Computed values

1. Eu2Ir3Pt (R-3m): LDA (VWN) total magnetic moment per atom 2.17 μB per atom
2. TaMoRh2 (P4/mmm), superlattice period 3 + 3: DFT-r2SCAN average volume per atom 15.1 Å³/atom
3. Cs2AgF5 (P4/mmm): DFT-r2SCAN formation energy from the elements -2.18 eV atom⁻¹
4. InAlNAs (P3m1): DFT-r2SCAN near-Fermi-level density of states (DOS, window half-width ≈ 0.4 eV) 0.085 states/eV per atom
5. Pt2Ge2TeSe (P2_1), superlattice period 2 + 2: DFT-r2SCAN (remark: doubtful: the gap is so narrow that the bands may be inverted) CBM effective mass 0.25 m₀
6. BaSr2TeSeS (P1), superlattice period 1 + 1: DFT-PBEsol formation energy from the elements -1.96 eV atom⁻¹
7. ScInTeSe (Pc), superlattice period 2 + 2: DFT-PBEsol average volume per atom 26.7 Å³/atom
8. Cu2PdAuSn2 (P4/nmm), 2 + 2 superlattice: r2SCAN+SOC (remark: doubtful: it includes the strain energy of another functional's geometry) formation energy from the elements -0.15 eV atom⁻¹
9. zeta-Ta4C3 (R-3m): PET-OMat-S (machine-learned potential) formation energy from the elements -0.67 eV atom⁻¹
10. Sr2OTe (P4/nmm): MACE-MPA-0+D3(BJ) (machine-learned potential) average volume per atom 26.6 Å³/atom
11. Zr4CuP (P4/mcc): SCAN near-Fermi-level density of states (DOS, window half-width ≈ 0.4 eV) 0.857 states/eV per atom
12. NiAs-type AlAs (P63/mmc): LAK average volume per atom 18.3 Å³/atom; vs measured: AlAs (F-43m): volume 22.67 Å³/atom (diffraction)